Calculated properties

* InGaPSb (Pmm2): DFT (PBE) Voigt–Reuss–Hill shear modulus 28.72 GPa, Young's modulus E in the Hill approximation 72.42 GPa, ν$_H$ 0.261, empirically estimated Vickers hardness 4.337 GPa, longitudinal acoustic velocity (polycrystalline average) 4.221 km/s, transverse sound velocity v$_t$ of the polycrystalline aggregate 2.401 km/s
* α′-Ag$_3$In (Pm-3m): PET-OMAD-S (machine-learned potential) Voigt–Reuss–Hill shear modulus 21.01 GPa, Young's modulus E in the Hill approximation 58.64 GPa, C$_{11}$ 108.6 GPa, C$_{12}$ 86.50 GPa, C$_{44}$ 32.20 GPa, ν$_H$ 0.396 [experiment: Ag3In (alloy, P63/mmc): Young's modulus 82.3 GPa (303 K, nanoindentation)]
* Na$_3$AsS$_4$ (sodium thioarsenate) (I-43m): DFT (PBEsol) Voigt–Reuss–Hill shear modulus 7.79 GPa, Young's modulus E in the Hill approximation 21.30 GPa, C$_{11}$ 49.50 GPa, C$_{12}$ 15.42 GPa, C$_{44}$ 4.33 GPa
* InAgO (Cmme): SevenNet-l3i5 (machine-learned potential) (remark: doubtful: it relaxed to a cell whose proportions differ from the given one's by over 8%) Voigt–Reuss–Hill shear modulus 9.03 GPa, Young's modulus E in the Hill approximation 25.50 GPa
* Al2SnO5 (Pnma): SevenNet-l3i5 (machine-learned potential) Voigt–Reuss–Hill shear modulus 55.45 GPa, Young's modulus E in the Hill approximation 145.1 GPa
* Ba$_3$ZrSn$_2$O$_9$ (Cmmm): MACE-MPA-0 (machine-learned potential) Voigt–Reuss–Hill shear modulus 82.35 GPa, Young's modulus E in the Hill approximation 205.6 GPa
* Ca$_3$NSb (Pm-3m), using the Ca$_3$NBi cell parameters: MACE-MPA-0 (machine-learned potential) Voigt–Reuss–Hill shear modulus 41.06 GPa, Young's modulus E in the Hill approximation 97.33 GPa, C$_{11}$ 99.12 GPa, C$_{12}$ 27.77 GPa, C$_{44}$ 45.09 GPa, ν$_H$ 0.185
* WTa$_6$ (Fmmm): PET-OMat-S (machine-learned potential) Voigt–Reuss–Hill shear modulus 42.30 GPa, Young's modulus E in the Hill approximation 118.4 GPa, ν$_H$ 0.400, longitudinal acoustic velocity (polycrystalline average) 3.881 km/s, transverse sound velocity v$_t$ of the polycrystalline aggregate 1.586 km/s, elastic-constant Debye temperature T$_D$ 204.3 K
* KBr (potassium bromide) (Fm-3m), using the KI cell parameters: SevenNet-0+D3(BJ) (machine-learned potential) Voigt–Reuss–Hill shear modulus 2.14 GPa, Young's modulus E in the Hill approximation 5.67 GPa, C$_{11}$ 9.40 GPa, C$_{12}$ 3.51 GPa, C$_{44}$ 1.72 GPa, ν$_H$ 0.327 [experiment: unstrained KBr (cubic, Fm-3m): Young's modulus 26.9 GPa (single crystal); unstrained KBr (rock salt, Fm-3m): shear modulus 7.83 GPa (298 K, Hill average of single-crystal constants, ultrasonic pulse), Poisson's ratio 0.275 (300 K, Hill average of single-crystal constants, ultrasonic pulse)]
* TaTiN$_2$ (Amm2): MACE-MPA-0 (machine-learned potential) Voigt–Reuss–Hill shear modulus 142.0 GPa, Young's modulus E in the Hill approximation 372.1 GPa
* wurtzite beryllium selenide: SevenNet-0 (machine-learned potential) Voigt–Reuss–Hill shear modulus 37.45 GPa, Young's modulus E in the Hill approximation 94.83 GPa, C$_{11}$ 118.9 GPa, C$_{12}$ 45.63 GPa, C$_{13}$ 35.89 GPa, C$_{33}$ 135.3 GPa
* Ge (P43212): GFN1-xTB (tight binding) Voigt–Reuss–Hill shear modulus 37.96 GPa, Young's modulus E in the Hill approximation 93.68 GPa, C$_{11}$ 134.0 GPa, C$_{12}$ 35.04 GPa, C$_{13}$ 32.46 GPa [experiment: Ge (Fd-3m): shear modulus 55 GPa (polycrystal, 298 K), Young's modulus 128 GPa]
* ordered Si$_{0.5}$Sn$_{0.5}$ (Pm-3m): GFN1-xTB (tight binding) Voigt–Reuss–Hill shear modulus 28.20 GPa, Young's modulus E in the Hill approximation 79.86 GPa, total energy with respect to the Pmma structure -31.31 meV atom⁻¹, ν$_H$ 0.416
* LaZn2Si2 (Imm2): PET-MAD-S 1.6 (machine-learned potential) Voigt–Reuss–Hill shear modulus 40.62 GPa, Young's modulus E in the Hill approximation 105.4 GPa
* NbCoAl$_2$ (I-4m2): PET-OMat-S (machine-learned potential) Voigt–Reuss–Hill shear modulus 40.41 GPa, Young's modulus E in the Hill approximation 110.9 GPa, C$_{11}$ 181.2 GPa, C$_{12}$ 145.7 GPa, C$_{13}$ 119.7 GPa, C$_{33}$ 172.1 GPa
* In$_3$BP$_4$ (P-43m): GFN1-xTB (tight binding) Voigt–Reuss–Hill shear modulus 27.89 GPa, Young's modulus E in the Hill approximation 74.86 GPa, C$_{11}$ 107.5 GPa, C$_{12}$ 64.79 GPa, C$_{44}$ 33.33 GPa, ν$_H$ 0.342